With r2SCAN+U, we obtain for NaBaVO4 (sodium barium orthovanadate) (P1, no. 1) an E_form of -2.8 eV per atom.
Calculations on LiVO6S (Pna21, no. 33) with r2SCAN+U yield an E_form of -2.0 eV per atom.
Calculations on ZnMoO4 (zinc molybdenum oxide) (I41/a, no. 88) with r2SCAN yield a density of 5.55 g/cm³, a formation energy with respect to competing phases of 81 meV atom⁻¹ and an E_coh of 4.98 eV per atom. In experiments on ZnMoO4 (P-1), the density is 4.34 g/cm³.
Calculations on L11 PtCo (R-3m, no. 166) with PBE yield a net spin moment of 1.1 μB per atom. Experimentally, PtCo (tetragonal, P4/mmm) has a saturation moment per atom of 1.18 μB (low temperature).
Calculations on BaLi2Si2O6 (P21, no. 4) with r2SCAN yield a density of 3.55 g/cm³, a formation energy with respect to competing phases of 39 meV atom⁻¹ and an E_coh of 5.80 eV per atom.
With HSE06, we obtain for Cs3SbS4 (cesium thioantimonate(V)) (R3c, no. 161) a calculated band gap of 3.4 eV.
With r2SCAN+rVV10, we obtain for β-thorium chloride a volume per atom of 27 Å³ per atom. As measured, ThCl4 (I41/amd) has a volume of 26.88 Å³/atom (diffraction).
With r2SCAN, we obtain for Pb2NiMg (Cmcm, no. 63) an E_form of 0.1 eV per atom.